DFT results

GaAl2N3 [P3m1, No. 156]; GW (G0W0@PBE); calculated E_gap 4.22 eV; vs lab value: GaAl2N3 (alloy, P63mc): band gap = 4.87 eV (film, optical transmittance and reflectance)